Calculated properties

hybrid DFT (HSE06) gives N-site P in Zn$_3$WN$_4$ in I$\bar{4}$2m (1 in 16) a calculated widest gap near the Fermi level of 2.227 eV and a calculated gap between filled and empty levels of 2.227 eV. Experimentally, undoped Zn3WN4 (Pmn21) has a band gap of 4.0 eV (powder, diffuse reflectance).
DFT-PBEsol predicts that a neutral Te vacancy (next to 2 Cr, 1 In and 1 V) in InCr$_3$VTe$_8$ in R3m (26-atom cell, from the pure elements) has a formation energy of 1.54 eV.
DFT (r2SCAN) gives the (010) surface of Cd2SeTe in Cm (6.7 Å film) an electron affinity of 3.73 eV.
PET-OMat-S (machine-learned potential) gives Co-site Fe (next to 9 Co and 3 Ir) in IrCo$_5$ in P$\bar{6}$2m (1 in 30) a substitution energy of 0.01 eV.
DFT-PBEsol predicts that Ta-site Cr in baddeleyite-type TaNO (1 in 8) has a substitution energy of 4.55 eV.
DFT-PBEsol predicts that CoAu$_3$Cu$_2$Sn$_6$ in C2/m has a density of states within about 0.4 eV of the Fermi level of 0.408 states/eV per atom, a shear modulus (Hill average) of 36.42 GPa, a Young's modulus (Hill average) of 97.09 GPa, a Poisson's ratio (Hill average) of 0.333, a longitudinal speed of sound in a polycrystal of 3.748 km/s and a transverse speed of sound in a polycrystal of 1.877 km/s.
DFT (r2SCAN) gives BeCdSe$_2$ in Pna2$_1$ a calculated band gap of 2.38 eV.
DFT (r2SCAN) gives CoAuCu$_4$Sn$_6$ in C2/m a volume of 18.9 Å³ per atom.
DFT (LDA) gives Ti$_4$Si$_2$CdSb$_5$ in Cm (far pair) (remark: doubtful: it includes the strain energy of another functional's geometry) an interaction energy of the pair (negative for attraction) of -0.363 eV.
HSE06+BSE gives SrCaW$_2$O$_8$ in P2 a binding energy of the lowest direct exciton of 1.397 eV, an energy of the lowest bright exciton of 4.117 eV and a refractive index at 589 nm with excitons of 2.128.
LDA (VWN) predicts that SrRh$_2$Bi$_2$ in P2$_1$/m has a calculated band gap of 0.00 eV.
GAM predicts that the (010) surface of Rh3Co7 in Amm2 (12.8 Å film) has a density of states within about 0.2 eV of the Fermi level of 0.973 states/eV per atom, a spin polarisation near the Fermi level of -67.52 % and a largest spin moment on one atom of 2.027 μB.
SevenNet-0 (machine-learned potential) predicts that neutral interstitial Ti in Ti$_6$Co$_5$ in Cmmm (33-atom cell, Ti-rich) has a formation energy of 0.04 eV.
DFT (r2SCAN) predicts that a neutral As-on-Nb antisite in BaNbAs in P4/nmm (24-atom cell) has a density of states within about 0.4 eV of the Fermi level of 0.473 states/eV per atom.
DFT (r2SCAN) predicts that the (010) surface of Pd2B in Pnnm (5.1 Å film) has a mean distance to the nearest neighbour of 2.072 Å, a distance between the film's outermost nuclei of 3.785 Å and a shortest distance between two atoms of 2.058 Å.
hybrid DFT (HSE06) gives the (110) surface of MnFe2PdNi2 in P4/mmm (5.5 Å film) a net magnetic moment of 2.06 μB per atom.
hybrid DFT (HSE06) gives the (100) surface of Mg2AuGaSe4 in I-42m (5.9 Å film) a surface energy of 0.51 J/m².
DFT (r2SCAN) predicts that Zr$_3$TiMoC$_4$ in Cm has a mean distance from Ti to its 5 nearest neighbours of 2.246 Å and a mean distance from Zr to its 5 nearest neighbours of 2.303 Å.
HSE06+D3(BJ) gives W-site Si in 2H-WS$_2$ in P6$_3$/mmc (1 in 8) a calculated widest gap near the Fermi level of 0.901 eV and a calculated gap between filled and empty levels of 0.000 eV. Measurements on undoped WS2 (2H, P63/mmc) find a band gap of 1.35 eV (single crystal, 300 K, indirect, optical absorption).
hybrid DFT (HSE06) gives Bi substituting for Pt (site 4 of 4) in a sheet of Pt4S3Se5 (25% Bi) (remark: doubtful: a missing or small moment may come from starting with too little spin, or none) a work function of 5.42 eV.
DFT (r2SCAN) predicts that neutral interstitial Ta in Ta$_4$Nb$_2$C$_3$ in P31m (27-atom cell) has a largest shift of a host atom of 2.097 Å.
r2SCAN+D3(BJ) predicts that a neutral Bi-on-Se antisite defect (next to 6 Ba) in Ba$_2$Bi$_2$Se$_5$ in P$\bar{3}$m1 (36-atom cell) (remark: doubtful: differences from other cells or methods may come from unequal k-meshes, smearings or other settings) has a largest spin moment on one atom of 0.481 μB.
N12 predicts that Cr-site Ge in L12-ordered CrPt$_3$ (1 in 8) has a density of states within about 0.4 eV of the Fermi level of 1.126 states/eV per atom, a spin polarisation near the Fermi level of 54.90 %, a net spin moment of the cell of 19.27 μB and a largest spin moment on one atom of 2.649 μB.
MEAM (force field) gives VNi8 in I4/mmm (remark: without LO-TO splitting) a highest zone-center phonon frequency of 407 cm⁻¹.